Simulation summary

## YScCu2O4 [P-3m1], -2.4% biaxial strain in the (0001) plane
SevenNet-l3i5 (machine-learned potential) results
V/N: 13.9 Å³ per atom

## Zr$_2$Nb$_3$CrN$_6$ [P3m1, no. 156]
GGA-PBEsol results
V/N: 10.5 Å³ per atom

## CsLaSn$_2$O$_6$ [P4/mmm, no. 123]
r2SCAN meta-GGA results
V/N: 14.0 Å³ per atom

## Nb$_2$CoIrSi$_2$ [P$\bar{4}$m2, no. 115]
r2SCAN meta-GGA results
V/N: 16.0 Å³ per atom

## tetragonal YSi$_2$, +1% biaxial strain in the (110) plane
DFT-LDA results
V/N: 18.6 Å³ per atom
experimental value: unstrained YSi2 (P6/mmm): volume 17.71 Å³/atom (diffraction)

## Cu2SnSeS2 [Cc]
HSE06 hybrid DFT results
V/N: 21.4 Å³ per atom

## RuPtCuAl$_3$ [Pmm2, no. 25]
GGA-PBEsol results
V/N: 16.2 Å³ per atom

## Cd$_4$OS$_3$ [Pmn2$_1$, no. 31], -3% uniaxial strain along [100]
SevenNet-l3i5 (machine-learned potential) results
V/N: 23.3 Å³ per atom

## ordered Sr$_{0.5}$Ca$_{0.5}$N$_2$ [C2, no. 5], at 4 GPa
r2SCAN meta-GGA results
V/N: 13.3 Å³ per atom

## CsNaInBi [R3m, no. 160]
GGA-PBEsol results
V/N: 40.4 Å³ per atom

## Sb$_4$MnSe$_8$ [R$\bar{3}$m, no. 166]
r2SCAN meta-GGA results
V/N: 26.3 Å³ per atom

## C$_6$H$_4$BrNO [P2$_1$, no. 4], at 2 GPa
HSE06+D3 results
V/N: 10.8 Å³ per atom
experimental value: C6H4BrNO (P21) at ambient pressure: volume 11.84 Å³/atom (100 K, diffraction)

## alpha-CV$_2$, at 2.5 GPa
r2SCAN meta-GGA results
V/N: 10.7 Å³ per atom
experimental value: CV2 (Pbcn) at ambient pressure: volume 10.99 Å³/atom (diffraction)

## W$_2$B$_3$ [Cmcm, no. 63]
r2SCAN+rVV10 results
V/N: 9.3 Å³ per atom

## MnPt$_3$ [P4/mmm, no. 123]
WC results
remark: not the ground state
V/N: 14.7 Å³ per atom
experimental value: MnPt3 (Pm-3m): volume 14.80 Å³/atom (diffraction)

## Fe$_2$PdNi$_5$ [Pbam, no. 55], -0.5% biaxial strain in the (001) plane
EAM (force field) results
V/N: 11.6 Å³ per atom

## MgTaPd6 [P4/mmm]
BLYP results
V/N: 16.5 Å³ per atom

## Ag5Cu2Au [P1]
GGA-PBEsol results
V/N: 15.6 Å³ per atom

## Co$_4$Fe$_3$Ni [P$\bar{4}$m2, no. 115], at 3 GPa
MACE-MPA-0 (machine-learned potential) results
V/N: 11.2 Å³ per atom

## LaPt4CuGa2 [C2/m], +0.75% biaxial strain in the (001) plane
GGA-PBEsol results
remark: doubtful: it relaxed to a cell whose proportions differ from the given one's by over 8%
V/N: 17.2 Å³ per atom

## Ru$_5$Ni$_4$ [I4/mmm, no. 139]
r2SCAN meta-GGA results
V/N: 12.3 Å³ per atom

## antiperovskite Ba$_3$SnO, -1.5% biaxial strain in the (001) plane
WC results
V/N: 30.8 Å³ per atom
experimental value: unstrained Ba3SnO (Pm-3m): volume 32.34 Å³/atom (diffraction)

## Mg3ZnS3Te [Pm]
r2SCAN meta-GGA results
V/N: 24.1 Å³ per atom

## La$_2$CoIn$_8$ [P4/mmm, no. 123]
r2SCAN meta-GGA results
V/N: 24.7 Å³ per atom

## PbMg3SrN4 [P1], ordering with P1 symmetry, 46% of pairs unlike
GGA-PBEsol results
remark: doubtful: it relaxed to a cell whose proportions differ from the given one's by over 8%
V/N: 14.6 Å³ per atom

## HfTiPt$_3$Ni$_3$ [Fmmm, no. 69], at 3 GPa
PET-MAD-S 1.6 (machine-learned potential) results
V/N: 13.7 Å³ per atom

## NiPd3InBi [P3m1]
r2SCAN meta-GGA results
V/N: 17.0 Å³ per atom

## SrPbZnSb$_2$ [Cmc2$_1$, no. 36]
PET-MAD-S 1.6 (machine-learned potential) results
V/N: 30.6 Å³ per atom

## TiNi6P [P4/mmm]
SG4 results
V/N: 10.8 Å³ per atom

## CdZrF$_6$ [P$\bar{3}$1c, no. 163], -1% biaxial strain in the (0001) plane
HSE06 hybrid DFT results
V/N: 17.0 Å³ per atom

## FeRh$_4$AuGa$_2$ [P4/mmm, no. 123], +1.5% biaxial strain in the (001) plane
PET-OMat-S (machine-learned potential) results
remark: doubtful: it relaxed to a cell whose proportions differ from the given one's by over 8%
V/N: 14.5 Å³ per atom

## WCrIr$_6$ [P4/mmm, no. 123]
MACE-MPA-0 (machine-learned potential) results
V/N: 14.4 Å³ per atom